DFT results

Task: estimate the r2SCAN meta-GGA result for the (10-10) surface of Tl2ZrF6 [P-3m1] (21.0 Å film).
Answer: ionization potential (IP) 7.40 eV

Task: estimate the r2SCAN meta-GGA result for orthorhombic Ag₂O₃ (silver(III) oxide) [Fdd2, orthorhombic].
Answer: V/N 12.5 Å³/atom
Experimentally, it has a volume of 12.36 Å³/atom (diffraction).

Q: What does r2SCAN meta-GGA give for Ga substituting for Zn in La2FeZnC [P4/mmm] (16.7% Ga)?
A: The a is 5.384 Å, the c is 3.697 Å and the lattice volume change on a per-atom basis is 2.586 %.

Task: estimate the DFT (PBEsol) result for rhombohedral La3 Ni14 Y1 [R3m, rhombohedral].
Answer: electronic density of states near the Fermi level (within about 0.4 eV) 0.992 states/eV per atom, spin polarisation in the vicinity of the Fermi level -15.12 %, maximum site-projected spin moment 0.276 Bohr magnetons and ΔH_mix relative to Y₂Ni₇ (R3̄m) and La₂Ni₇ (R3̄m) 6.050 meV per atom

Q: What does PET-OMat-S (machine-learned potential) give for the (1 1 0) surface of tetragonal Hf1 Ti2 Zn3 [P4/mmm, tetragonal] (8.9 Å film)?
A: The surface energy γ is 1.66 J m-2.

Task: estimate the DD-RSH-CAM result for Ba2BiNbO6 [C2/c].
Answer: calculated widest gap in the density of states around E_F 3.931 eV and calculated highest occupied to lowest unoccupied eigenvalue gap 3.931 eV
Experiment gives Ba2BiNbO6 (double perovskite, R-3) a band gap of 2.8 eV (film, 300 K, UV-vis-NIR absorption).

Task: estimate the r2SCAN meta-GGA result for the (1 1 0) surface of tetragonal Pd1 Rh3 [P4/mmm, tetragonal] (7.6 Å film).
Answer: vacuum work function 5.09 eV

Q: What does PET-OMat-S (machine-learned potential) give for the (100) surface of TiWCu [P4/nmm] (4.7 Å film)?
A: The surface energy γ is 2.58 J m-2.

Task: estimate the HSE06 hybrid DFT result for rhombohedral Hf2 N4 Nb1 Zr1 [R3̄m, rhombohedral] (remark: doubtful: it includes the strain energy of another functional's geometry).
Answer: E_f -1.62 eV/atom

Q: What does DFT (PBEsol) give for the (101̄0) surface of hexagonal As2 Ge1 Hf6 [P6̄2m, hexagonal] (12.4 Å film)?
A: The surface energy γ is 1.83 J m-2.

Q: What does PET-OMAD-S (machine-learned potential) give for Rb2TiBr4I2 [C2/m] (remark: without LO-TO splitting)?
A: The highest Γ-point phonon frequency is 257 1/cm.

Q: What does HSE06 hybrid DFT give for HfZr3N2 [P-3m1]?
A: The electronic density of states near the Fermi level (within about 0.4 eV) is 0.546 states/eV per atom.

Task: estimate the optPBE-vdW result for a neutral As monovacancy (3-fold site) in trigonal As4 Au2 Ba3 Zn2 [P3̄m1, trigonal] (33-atom cell) (remark: doubtful).
Answer: total spin magnetic moment of the cell 0.333 Bohr magnetons and maximum site-projected spin moment 0.019 Bohr magnetons

Q: What does HSE12s give for a substitutional Ag impurity at the Ir site (site 1 of 3) in tetragonal Co1 Ir4 Si3 Y2 [P4̄m2, tetragonal] (1 in 16)?
A: The electronic density of states near the Fermi level (within about 0.4 eV) is 0.426 states/eV per atom, the spin polarisation in the vicinity of the Fermi level is -3.80 %, the total spin magnetic moment of the cell is 8.841 Bohr magnetons and the maximum site-projected spin moment is 2.291 Bohr magnetons.

Q: What does HSE06 hybrid DFT give for AgGaO2 [Pna21]?
A: The calculated widest gap in the density of states around E_F is 1.865 eV and the calculated highest occupied to lowest unoccupied eigenvalue gap is 1.865 eV.
Experiment gives it a band gap of 2.1 eV (β).

Q: What does r2SCAN+rVV10+SOC give for a neutral Sn monovacancy in tetragonal Al1 Pt9 Sn2 [P4/mmm, tetragonal] (24-atom cell)?
A: The electronic density of states near the Fermi level (within about 0.4 eV) is 0.605 states/eV per atom.

Task: estimate the DFT (PBEsol) result for a substitutional Se impurity at the In site in chalcopyrite copper indium sulfide (1 in 8) (remark: doubtful).
Answer: total spin magnetic moment of the cell 0.411 Bohr magnetons and maximum site-projected spin moment 0.081 Bohr magnetons

Q: What does mTASK give for the (100) surface of Li2PtF6 [P42/mnm] (9.3 Å film)?
A: The ionization potential (IP) is 7.83 eV.

Q: What does HISS give for monoclinic ordered Cd₀.₂Zn₀.₈S₀.₄Te₀.₆ [Cm, monoclinic]?
A: The effective mass of electrons is 0.15 m₀.

Task: estimate the HLE17 result for Se substituting for Cl (site 3 of 3) in Zn2Cl3Br [Pmm2] (1 in 12).
Answer: calculated highest occupied to lowest unoccupied eigenvalue gap 1.796 eV

Q: What does PET-OMat-S (machine-learned potential) give for a substitutional In impurity at the Mg site (next to 2 Ag, 9 Mg and 3 Rh) in monoclinic Ag1 Mg3 Rh1 [C2/c, monoclinic] (1 in 18)?
A: The ΔE_sub is -0.03 eV.

Task: estimate the PET-OMAD-S (machine-learned potential) result for monoclinic ordered Cd₁.₅Hg₂.₅BeSTe₄ [Pm, monoclinic].
Answer: highest Γ-point phonon frequency of the simulation cell 462.4 1/cm and ΔH_mix relative to Cd₄BeSTe₄ (R3m) and Hg₄BeSTe₄ (R3m) -2.427 meV per atom

Q: What does HSE06 hybrid DFT give for a neutral Ni monovacancy in hexagonal Ni₃N (nickel nitride) [P6₃22, hexagonal] (24-atom cell, N-rich) (remark: doubtful: it includes the strain energy of another functional's geometry)?
A: The energy of formation is 1.07 eV.

Q: What does HSE06 hybrid DFT give for VAgAl2 [P4/mmm] (remark: doubtful: it includes the strain energy of another functional's geometry)?
A: The E_f is -0.20 eV/atom.

Task: estimate the DFT (PBEsol) result for a neutral Al monovacancy (site 5 of 5) in triclinic Ag3 Al5 [P1, triclinic] (32-atom cell, Ag-rich).
Answer: energy of formation 0.99 eV

Q: What does r2SCAN meta-GGA give for tetragonal Nb1 Pd1 Pt1 Rh1 [I4̄m2, tetragonal]?
A: The electronic density of states near the Fermi level (within about 0.4 eV) is 0.631 states/eV per atom.

Task: estimate the DFT-LDA result for the (1 1 1) surface of L12 YTl₃ (5.4 Å film) (remark: doubtful).
Answer: electronic density of states near the Fermi level (within about 0.2 eV) 0.728 states/eV per atom

Q: What does optB88-vdW give for trigonal Mg3 Pt2 Rh1 [P3̄m1, trigonal] (remark: doubtful: it includes the strain energy of another functional's geometry)?
A: The E_f is -0.74 eV/atom.

Task: estimate the r2SCAN meta-GGA result for the (1 1 0) surface of tetragonal B1 Cu1 O2 [I4̄2d, tetragonal] (12.2 Å film).
Answer: electron affinity (EA) 3.45 eV

Q: What does PET-OMat-S (machine-learned potential) give for the (1 1 0) surface of tetragonal In3 Ti2 [P4/m, tetragonal] (9.5 Å film)?
A: The surface energy γ is 1.07 J m-2.

Task: estimate the DFT (PBEsol) result for a substitutional Fe impurity at the Al site (5-fold site) in andalusite (Al₂SiO₅) (1 in 16).
Answer: total spin magnetic moment of the cell 5 Bohr magnetons and maximum site-projected spin moment 3.798 Bohr magnetons

Task: estimate the HSE06 hybrid DFT result for rhombohedral Ga2 Se6 Zn3 [R3, rhombohedral].
Answer: calculated widest gap in the density of states around E_F 2.245 eV and calculated highest occupied to lowest unoccupied eigenvalue gap 2.245 eV